At the DFT (PBE) level, Ba3Ti2PbO9 in Amm2 shows an a-axis lattice constant of 4.136 Å, a b lattice parameter of 17.52 Å, a c of 5.855 Å, a mass density of 6.720 g/cm^3, an average nearest-neighbor distance of 2.137 Å and a minimum distance from Pb to its nearest neighbors of 2.075 Å.

At the hybrid DFT (HSE06) level, a sheet of CuTe (remark: doubtful: this k-mesh is coarse for a metal) shows a work function Φ of 4.78 eV.

According to DFT (PBE), ordered Hf<sub>0.25</sub>Zr<sub>0.75</sub>O<sub>2</sub> in P-4m2 (remark: without LO-TO splitting) has a highest Γ-point phonon frequency of 635 cm^-1.

According to PBE+D3(BJ), BiSbTe<sub>3</sub> in R3m (uniaxially strained by +0.75% along [1-100]) has a volume of 32.4 Å^3/atom.

According to PBE+U, Sr2VOF6 in Cc has an a-axis lattice constant of 11.14 Å, a b lattice parameter of 8.872 Å, a c of 6.943 Å and a β (conventional cell) of 125.1 °.

At the DFT (LDA) level, ordered SnSe<sub>0.5</sub>Te<sub>0.5</sub> in Pmn2<sub>1</sub> (at the lattice parameters of Ge<sub>2</sub>SeTe) shows a N(E) within ~0.2 eV of E<sub>F</sub> of 0.088 states/eV per atom.

At the DFT (LDA) level, V<sub>2</sub>NiO<sub>6</sub> in C2/m (remark: doubtful) shows an electron band mass of 3.32 m_0.

According to SCAN, TiO<sub>2</sub>(B) has an electron band mass of 2.10 m_0. As measured, TiO2 (anatase, I41/amd) has an electron mass of 1 m_e (single crystal).

According to DFT (r2SCAN), In<sub>3</sub>SrNaP<sub>4</sub> in P-43m has a direction-averaged hole mass m<sub>h</sub> (harmonic mean) of 0.278 m_0.

At the LAK level, AlBNAs in P3m1 (remark: doubtful: it includes the strain energy of another functional's geometry) shows a formation energy from the elements of 0.03 eV atom⁻¹.

According to LDA (VWN), TiC in P6<sub>3</sub>mc has a DOS at the Fermi level of 0.138 states/eV per atom.

At the PET-OMAD-S+D3(BJ) (machine-learned potential) level, TiCa<sub>2</sub>GeN<sub>4</sub> in I-4 (remark: doubtful: the cell's symmetry or starting geometry may have kept it from a lower structure) shows a volume of 13.1 Å^3/atom.

At the GW (G0W0@PBE) level, Ga2AlAs3 in I-4m2 (+2% biaxial strain in the (001) plane) shows a calculated bandgap energy of 1.07 eV.

At the DFT (r2SCAN) level, ordered HfGe<sub>0.5</sub>Si<sub>0.5</sub>Te in P-4m2 (remark: doubtful: it relaxed to a cell whose proportions differ from the given one's by over 8%) shows a volume of 23.2 Å^3/atom.

At the GW (G0W0@PBE) level, Al<sub>5</sub>YN<sub>6</sub> in P-3m1 (at the lattice parameters of YGa<sub>5</sub>N<sub>6</sub>) shows a calculated minimum direct energy gap of 2.426 eV.

At the LDA+U level, CrCuO<sub>2</sub> in C2/m shows a largest local spin magnetic moment μ<sub>spin</sub> of 2.874 Bohr magnetons. In experiments on CrCuO2 (R-3m), the ordered moment is 2.8 μB (for Cr, give or take 0.2, the largest moment of an elliptical helix, at 5 K, by neutron diffraction, on a single crystal).